According to PBEsol, the (100) TiSi2-type titanium digermanide surface (5.0 Å film) has a work function of 4.02 eV.
According to PBE, the (100) SnCuNi$_{2}$ surface (Ama2) (6.5 Å film) has a work function of 4.62 eV.
According to PBE, the (100) NiCoGeSi surface (P2$_{1}$) (13.7 Å film) has a work function of 4.58 eV.
According to r2SCAN, the (100) MoTiC surface (I$\bar{4}$m2) (6.3 Å film) has a work function of 3.96 eV.
At the r2SCAN level, the (010) surface of IrGe (Pnma) (3.6 Å film) shows a work function of 4.79 eV.
At the PBEsol level, a (111)-oriented slab of GaNi$_{3}$ (about 8 Å thick, with Al for the outermost Ga) shows a work function of 4.93 eV.
At the PBE level, the (10-11) surface of CdAl4 (R-3m) (7.5 Å film) shows a work function of 4.07 eV.
At the PBEsol level, the (100) RuWN surface (P4/nmm) (4.2 Å film) shows a work function of 4.74 eV.
According to PBEsol, the (100) surface of TiMoGe2Si2 (C2) (4.2 Å film) has a work function of 4.63 eV.
According to r2SCAN+rVV10, a nanosheet of WTe$_{2}$ (tungsten ditelluride) (Pmn2$_{1}$) (1 layer) has a work function of 4.66 eV. When WTe2 (Pmn21) is measured, the work function is 4.9 eV ((001) face, laser ARPES).
At the PBEsol level, the (110) CuAgTi$_{4}$ surface (P4/mmm) (6.2 Å film) shows a work function of 3.99 eV.
At the PBEsol level, the (11$\bar{2}$0) AgBaAs surface (P6$_{3}$/mmc) (6.8 Å film) shows a work function of 3.68 eV.
According to PBEsol, the (100) PdCoSi$_{2}$ surface (P2$_{1}$) (13.8 Å film) has a work function of 4.74 eV.
At the LDA level, the (001) surface of BaSnGe2 (Cmcm) (7.8 Å film) shows a work function of 4.08 eV.
According to r2SCAN, the (110) surface plane of SrB$_{6}$ (strontium hexaboride) (Pm$\bar{3}$m) (14.8 Å film) has a work function of 4.87 eV. Experimentally, SrB6 (Pm-3m) has a work function of 2.67 eV (thermionic emitter).
According to PBEsol, the (11$\bar{2}$0) SnMgAs$_{2}$ surface (R3m) (6.4 Å film) has a work function of 5.02 eV.